Simulation summary

HCoO<sub>2</sub> (Cmcm, #63) was studied in GGA-PBEsol, where its formation energy equals -1.13 eV per atom.
GeSi<sub>5</sub> (P31m, #157) was studied in r²SCAN, where its formation energy equals 0.02 eV per atom.
Within LDA, ordered Sn<sub>0.25</sub>Ge<sub>0.75</sub>Te (R3m, #160) (remark: doubtful: it includes the strain energy of another functional's geometry) is found to have a formation energy of -0.11 eV per atom.
Within revTPSS, BiCs<sub>3</sub> (P6<sub>3</sub>/mmc, #194) (remark: doubtful: it includes the strain energy of another functional's geometry) is found to have a formation energy of -0.31 eV per atom.
In the lab, Ge2Bi2Te5 (P-3m1) shows a formation enthalpy of -210 kJ/mol (powder, 298 K, EMF of concentration cells). Within r²SCAN, Ge<sub>2</sub>Bi<sub>2</sub>Te<sub>5</sub> (Cm, #8) (remark: doubtful: it includes the strain energy of another functional's geometry) is found to have a formation energy of -0.10 eV per atom.
Within r²SCAN, PdNi (R-3m, #166) (remark: doubtful: it includes the strain energy of another functional's geometry) is found to have a formation energy of 0.06 eV per atom.
Within PET-OMat-S (machine-learned potential), FeRuY<sub>2</sub>Si<sub>2</sub> (P-4m2, #115) is found to have a formation energy of -0.72 eV per atom.
ordered Hf<sub>0.5</sub>Zr<sub>0.5</sub>GeO<sub>4</sub> (C222, #21) was studied in r²SCAN (remark: doubtful: it includes the strain energy of another functional's geometry), where its formation energy equals -2.72 eV per atom.
ZnLa<sub>2</sub>SiO<sub>6</sub> (P4/mmm, #123) was studied in MACE-MPA-0+D3(BJ) (machine-learned potential), where its formation energy equals -2.99 eV per atom.
Within GGA-PBEsol, ordered Ba<sub>0.5</sub>Sr<sub>0.5</sub>MoO<sub>3</sub> (Fm-3m, #225) is found to have a formation energy of -2.52 eV per atom.
Experimentally, HfTiO4 (orthorhombic alpha-PbO2 type, disordered, Pbcn) has a formation enthalpy of -2034 kJ/mol (powder, 298 K, oxide-melt solution calorimetry with tabulated oxide enthalpies). Within GGA-PBE, ordered Hf<sub>0.5</sub>Ti<sub>0.5</sub>O<sub>2</sub> (I-4m2, #119) is found to have a formation energy of -3.30 eV per atom.
In the lab, NbN (phase not stated) shows a formation enthalpy of -1.232 eV/atom (298 K). Within LDA, anti-NiAs-type NbN (remark: doubtful: it includes the strain energy of another functional's geometry) is found to have a formation energy of -1.56 eV per atom.
NbBiC<sub>2</sub> (P6<sub>3</sub>mc, #186) was studied in LDA, where its formation energy equals 0.84 eV per atom.
LuScO<sub>3</sub> (R-3c, #167) was studied in r²SCAN, where its formation energy equals -3.60 eV per atom.
InBAsSb (Pmm2, #25) was studied in AM05, where its formation energy equals 0.28 eV per atom.
Within LAK, Ca2Zn3O5 (R3m) (remark: doubtful: it includes the strain energy of another functional's geometry) is found to have a formation energy of -2.19 eV per atom.
In the lab, CdGeAs2 (I-42d) shows a formation enthalpy of -64.8 kJ/mol, or -0.168 eV/atom. Within rVV10, CdGeAs<sub>2</sub> (Aem2, #39) (remark: doubtful: it includes the strain energy of another functional's geometry) is found to have a formation energy of -0.02 eV per atom.
Within r²SCAN, Th3Pb2 (P4/mbm) is found to have a formation energy of -0.43 eV per atom.
Measurements on Lu2O3 (body-centred cubic, Ia-3) find a formation enthalpy of -448.9 kcal/mol (298.15 K). monoclinic Lu<sub>2</sub>O<sub>3</sub> (C2/m, #12) was studied in GGA-PBE, where its formation energy equals -3.48 eV per atom.
Within GGA-PBEsol, ordered Ta<sub>0.5</sub>Nb<sub>0.5</sub>N (P2/m, #10) (remark: doubtful: it includes the strain energy of another functional's geometry) is found to have a formation energy of -1.35 eV per atom.
ordered W<sub>0.5</sub>Mo<sub>0.5</sub>N (P6<sub>3</sub>/mmc, #194) was studied in vdW-DF-cx (remark: doubtful: it includes the strain energy of another functional's geometry), where its formation energy equals -0.77 eV per atom.
ZnPbTe<sub>2</sub> (R3m, #160) was studied in RPBE (remark: doubtful: it includes the strain energy of another functional's geometry), where its formation energy equals -0.36 eV per atom.
Within PBE+U, Mn<sub>3</sub>Li<sub>5</sub>NaF<sub>18</sub> (C2, #5) is found to have a formation energy of -2.88 eV per atom.
Within LDA, Ge2SbAsSe5 (P3m1) (remark: doubtful: it includes the strain energy of another functional's geometry) is found to have a formation energy of -0.19 eV per atom.
Pb<sub>3</sub>C<sub>2</sub>Ge (I-4m2, #119) was studied in revPBE (remark: doubtful: it includes the strain energy of another functional's geometry), where its formation energy equals 1.15 eV per atom.
Within vdW-DF, CuO2 (Cmcm) is found to have a formation energy of -0.17 eV per atom.
Within GGA-PBE, Mg<sub>2</sub>SbBr (R-3m, #166) is found to have a formation energy of -0.66 eV per atom.
Within PBE+U, Ni<sub>3</sub>V<sub>2</sub>P<sub>2</sub>O<sub>14</sub> (P-1, #2) is found to have a formation energy of -2.01 eV per atom.
Within RPBE, β-Sn<sub>3</sub>N<sub>4</sub> (P6<sub>3</sub>/m, #176) (input structure in space group P63/m) (remark: doubtful: it includes the strain energy of another functional's geometry) is found to have a formation energy of 0.48 eV per atom.
PbSi<sub>2</sub>C<sub>2</sub>Sn (P3m1, #156) was studied in r²SCAN (remark: doubtful: it includes the strain energy of another functional's geometry), where its formation energy equals 0.06 eV per atom.
ordered Na<sub>0.5</sub>Li<sub>0.5</sub>Cl (P4/mmm, #123) was studied in WC, where its formation energy equals -1.82 eV per atom.
ordered Hf<sub>0.75</sub>Zr<sub>0.25</sub>S<sub>2</sub> (P-3m1, #164) was studied in r2SCAN+rVV10, where its formation energy equals -1.88 eV per atom.